DFT results

Task: estimate the HSE06 result for monoclinic La2Y2MnFe3O12 in P21/c.
Answer: computed E_gap 1.88 eV

Task: estimate the r²SCAN result for trigonal Ta3Fe3BiSb2 in P3m1.
Answer: computed E_gap 1.09 eV

Q: What does evGW0 give for monoclinic P3NO9 in Cc?
A: The computed E_gap is 6.35 eV.

Task: estimate the HSE06 result for hexagonal CuSCN (cuprous thiocyanate) in P63mc.
Answer: computed E_gap 3.20 eV
Measurements on CuSCN (P63mc) find a band gap of 3.6 eV.

Task: estimate the r²SCAN result for orthorhombic Pd2HfO6 in Pmn21.
Answer: computed E_gap 0.76 eV

Q: What does r²SCAN give for rhombohedral Au2P2S6 in R-3m?
A: The computed E_gap is 1.26 eV.

Task: estimate the r²SCAN result for La3NiO4 in P-3m1.
Answer: computed E_gap 0.00 eV

Q: What does r²SCAN give for orthorhombic GeP2 (germanium diphosphide) in Pnma?
A: The computed E_gap is 1.44 eV.

Task: estimate the r2SCANh result for orthorhombic Li2FeF4 in Pbam.
Answer: computed E_gap 2.87 eV

Q: What does r²SCAN give for Sc4AlN5 in I4/m?
A: The computed E_gap is 0.68 eV.

Task: estimate the HSE06 result for c-boron monophosphide.
Answer: computed E_gap 1.95 eV
Measurements on BP (F-43m) find a band gap of 2.1 eV (zincblende, 300 K).

Task: estimate the r2SCAN+U+rVV10 result for monoclinic CuFe(CO3)2 in P21/c.
Answer: computed E_gap 0.75 eV

Task: estimate the DD-RSH-CAM with spin-orbit coupling result for orthorhombic Ga2O3 (gallium sesquioxide) in Immm.
Answer: computed E_gap 5.55 eV
Measurements on Ga2O3 (C2/m) find a band gap of 4.8 eV.

Task: estimate the GW (G0W0@r2SCAN) result for trigonal AgPt2S3 in P-3m1.
Answer: computed E_gap 0.61 eV

Q: What does HSE06 give for BaCa2MnPHF4 in R3m?
A: The computed E_gap is 1.96 eV.

Task: estimate the DD-RSH-CAM with spin-orbit coupling result for monoclinic Tl2Hg3Te4 in C2/c.
Answer: computed E_gap 1.17 eV
Measurements on Tl2Hg3Te4 (C2/c) find an optical gap of 0.9 eV (at an unstated temperature).